crystal; space group; system; method; remark; result; experiment
Ta3WS7Se; P3m1; -; PBE+D3(BJ); -; "ρ_calc 7.709 g/cm³; avg. NN distance rNN 2.462 Å; unit-cell parameter a 3.280 Å; lattice parameter c 23.81 Å; mean distance d_avg of the 6 nearest atoms from the W site 2.434 Å"; -
ordered In0.2Ga0.8N; I-4m2; -; DFT (PBEsol); -; "ρ_calc 6.345 g/cm³; avg. NN distance rNN 1.974 Å; unit-cell parameter a 3.242 Å; lattice parameter c 23.09 Å; mean distance d_avg of the 4 nearest atoms from the N site 1.992 Å"; -
SiNiGe; P63/mmc; -; DFT (PBEsol); -; "ρ_calc 6.434 g/cm³; avg. NN distance rNN 2.511 Å; unit-cell parameter a 4.311 Å; lattice parameter c 5.112 Å; mean distance d_avg of the 14 nearest atoms from the Si site 2.763 Å"; -
NiSi; P63/mmc; -; DFT (PBE); -; "ρ_calc 5.605 g/cm³; avg. NN distance rNN 2.358 Å; unit-cell parameter a 3.510 Å; lattice parameter c 4.819 Å; min. NN distance for Ni 2.358 Å"; NiSi (Pnma): density = 5.99 g/cm³
K5AuCSe; R3m; -; DFT (PBE); -; "ρ_calc 2.469 g/cm³; avg. NN distance rNN 2.824 Å; unit-cell parameter a 5.435 Å; mean first-shell distance ⟨R⟩ for the Se site 2.660 Å"; -
beta-LiAl; -; ε_biax = +1.5% in the (001) plane; DFT (PBEsol); -; "ρ_calc 1.761 g/cm³; avg. NN distance rNN 2.750 Å; shortest Li–neighbor distance in the first coordination shell 2.750 Å; longest Li–neighbour distance in the first coordination sphere 2.750 Å; (001) out-of-plane strain -1.627 %"; unstrained LiAl (δ, cubic, Fd-3m): density = 1.725 g/cm³
CuO; Fm-3m; -; DFT (PBE); -; "ρ_calc 6.899 g/cm³; avg. NN distance rNN 2.123 Å; unit-cell parameter a 4.247 Å; mean distance d_avg of the 6 nearest atoms from the Cu site 2.123 Å"; CuO (tenorite, C2/c): density = 6.51 g/cm³ (X-ray density)
TlCl; Fm-3m; +1.5% uniaxial strain along [001]; DFT (PBE); -; "ρ_calc 5.691 g/cm³; avg. NN distance rNN 3.251 Å; shortest Tl–neighbor distance in the first coordination shell 3.251 Å; longest Tl–neighbour distance in the first coordination sphere 3.309 Å; mean strain normal to the load axis -0.279 %"; unstrained TlCl (NaCl structure, Fm-3m): density = 6.37 g/cm³
AgNiSbCl; R3m; -; DFT (PBEsol); -; "ρ_calc 6.944 g/cm³; avg. NN distance rNN 2.521 Å; unit-cell parameter a 3.418 Å; lattice parameter c 22.96 Å; mean distance d_avg of the 4 nearest atoms from the Sb site 2.519 Å"; -
A15 Nb3Al; -; uniaxial [110] strain of +0.5%; DFT (PBE); doubtful: the cells may differ in a second way, such as a distortion that only some of them made, so their differences needn't come from the stated change; "ρ_calc 7.262 g/cm³; avg. NN distance rNN 2.660 Å; shortest Nb–neighbor distance in the first coordination shell 2.583 Å; longest Nb–neighbour distance in the first coordination sphere 3.230 Å; mean strain normal to the load axis -0.326 %"; unstrained Nb3Al (Pm-3n): density = 7.2 g/cm³
Ag3Co; Imm2; -; DFT (PBEsol); -; "ρ_calc 10.44 g/cm³; avg. NN distance rNN 2.722 Å; unit-cell parameter a 2.737 Å; unit-cell edge length b 9.178 Å; lattice parameter c 4.842 Å; mean distance d_avg of the 12 nearest atoms from the Ag site 2.787 Å"; -
InGa2AlS6; Cm; -; DFT (PBEsol); -; "ρ_calc 3.902 g/cm³; avg. NN distance rNN 2.312 Å; unit-cell parameter a 15.81 Å; unit-cell edge length b 3.686 Å; lattice parameter c 7.070 Å; β (conventional cell) 102.0 degrees"; -
YGaS3; R3c; 0.5 GPa; DFT (PBEsol); -; "ρ_calc 3.566 g/cm³; mean distance d_avg of the 6 nearest atoms from the Y site 2.701 Å"; -
In2Ag3Sn2; C2/m; -; DFT (PBE); -; "ρ_calc 8.182 g/cm³; avg. NN distance rNN 2.959 Å; unit-cell parameter a 5.912 Å; unit-cell edge length b 3.418 Å; lattice parameter c 16.00 Å; β (conventional cell) 96.94 degrees"; -
Sn3SiC4; P-43m; -0.8% biaxial strain in the (001) plane; DFT-LDA; -; "ρ_calc 6.459 g/cm³; avg. NN distance rNN 1.997 Å; shortest Sn–neighbor distance in the first coordination shell 2.145 Å; longest Sn–neighbour distance in the first coordination sphere 2.147 Å; (001) out-of-plane strain 0.714 %"; -
Ba2YTaO6; Fm-3m; -; DFT (PBE); -; "ρ_calc 6.906 g/cm³; avg. NN distance rNN 2.231 Å; unit-cell parameter a 8.509 Å; mean distance d_avg of the 6 nearest atoms from the Y site 2.248 Å"; a = 8.423 Å (powder, X-ray diffraction)
Nb5Al2C3; R-3m; -; DFT (PBEsol); -; "ρ_calc 6.745 g/cm³; avg. NN distance rNN 2.309 Å; unit-cell parameter a 3.095 Å; lattice parameter c 49.38 Å; mean first-shell distance ⟨R⟩ for the Nb site 2.184 Å"; -
TaWRe; Amm2; -; DFT (r2SCAN); -; "ρ_calc 18.90 g/cm³; avg. NN distance rNN 2.740 Å; unit-cell parameter a 3.179 Å; unit-cell edge length b 4.492 Å; lattice parameter c 13.56 Å; mean distance d_avg of the 8 nearest atoms from the Re site 2.750 Å"; -
CuNbWO6; R3; -; DFT (PBE); -; "ρ_calc 6.551 g/cm³; avg. NN distance rNN 1.896 Å; unit-cell parameter a 5.247 Å; lattice parameter c 13.91 Å; mean distance d_avg of the 6 nearest atoms from the Cu site 2.363 Å"; -
NbAl5; P6322; -; DFT (r2SCAN); -; "ρ_calc 3.948 g/cm³; avg. NN distance rNN 2.788 Å; unit-cell parameter a 4.964 Å; lattice parameter c 8.980 Å; mean distance d_avg of the 12 nearest atoms from the Nb site 2.827 Å"; -
ZnSnO2; P-6m2; -; rev-vdW-DF2; -; "ρ_calc 5.153 g/cm³; avg. NN distance rNN 2.045 Å; unit-cell parameter a 3.311 Å; lattice parameter c 14.67 Å; mean first-shell distance ⟨R⟩ for the O site 2.103 Å"; -
Ca6As2Cl3Br3; P4mm; -; DFT (PBEsol); -; "ρ_calc 3.169 g/cm³; avg. NN distance rNN 2.848 Å; unit-cell parameter a 5.782 Å; lattice parameter c 11.54 Å"; -
HfZrGe2O8; Pm; -; DFT (r2SCAN); -; "ρ_calc 6.617 g/cm³; avg. NN distance rNN 1.836 Å; unit-cell parameter a 5.495 Å; unit-cell edge length b 3.645 Å; lattice parameter c 6.927 Å; β (conventional cell) 100.9 degrees"; -
AlLuO3; C2/m; -; DFT (PBE); -; "ρ_calc 6.288 g/cm³; avg. NN distance rNN 1.915 Å; unit-cell parameter a 15.64 Å; unit-cell edge length b 3.225 Å; lattice parameter c 5.522 Å; β (conventional cell) 108.6 degrees"; AlLuO3 (perovskite, Pnma): density = 8.3 g/cm³ (single crystal, Ce-activated)